DFT results

formula, symmetry, functional, remark, E_f [eV/atom], expt.
TaSiC2, P63mc, GGA-PBE, -, 0.1, -
cesium rubidium zirconium chloride CsRbZrCl6, "F-43m, #216", GGA-PBEsol, -, -2.0, -
calcium zirconium oxide CaZr4O8, "R-3m, #166", GGA-PBE, doubtful: it includes the strain energy of another functional's geometry, -3.1, -
yttrium scandium indium nitride YSc6InN8, "C2/m, #12", GGA-PBE, -, -1.6, -
HfTaTiO6, Imm2, GGA-PBEsol, -, -3.0, -
Cu-Pt-In-Pb compound CuPtInPb, "F-43m, #216", PET-OMat-S (machine-learned potential), -, 0.0, -
molybdenum tungsten silicide Mo3WSi8, "Immm, #71", r²SCAN, doubtful: it includes the strain energy of another functional's geometry, -0.4, -
zirconium hafnium oxide ZrHfO4, "P-4m2, #115", WC, doubtful: it includes the strain energy of another functional's geometry, -3.6, -
V2W2Se3Te5, "P3m1, #156", PET-OMat-S (machine-learned potential), doubtful: it includes the strain energy of another functional's geometry, -0.3, -
Mg2YNbO6, Cc, r²SCAN+rVV10, doubtful: it includes the strain energy of another functional's geometry, -3.1, -
sodium zirconium molybdenum oxide Na2ZrMoO6, "R3, #146", GGA-PBEsol, -, -2.5, -
magnesium cadmium zinc selenide MgCd2Zn5Se8, "P3m1, #156", GGA-PBEsol, doubtful: it includes the strain energy of another functional's geometry, -0.7, -
Ni2NBr, "P-4m2, #115", LDA, -, 0.0, -
antiperovskite Sr3SnO, Pm-3m, GGA-PBE, -, -1.5, -
AuSbTeSe, "R3m, #160", GGA-PBEsol, -, -0.1, -
WReS4, P-6m2, GGA-PBEsol, doubtful: it includes the strain energy of another functional's geometry, -0.7, -
Hf2Ba2N3F3, "P-4m2, #115", GGA-PBEsol, -, -2.4, -
strontium tantalum niobium oxide SrTaNb2O6, "Amm2, #38", MACE-MPA-0 (machine-learned potential), -, -2.4, -
ScTlSSe, "R3m, #160", GGA-PBEsol, -, -1.3, -
copper nickel oxide CuNi5O8, "R-3m, #166", PBE+U, -, -1.0, -
tiemannite (HgSe), -, GGA-PBEsol, -, -0.2, "formation enthalpy -46 kJ/mol (298 K, thermochemical tables)"
Nb-Fe-Pb compound NbFe6Pb6, "P6/mmm, #191", vdW-DF-cx, doubtful: it includes the strain energy of another functional's geometry, 0.5, -
Bi2SbTe3, "P3m1, #156", PET-MAD-S 1.6 (machine-learned potential), doubtful: it includes the strain energy of another functional's geometry, -0.2, -
Mn-Co-Ni compound MnCoNi6, "P4/mmm, #123", PET-OMat-S (machine-learned potential), -, -0.1, -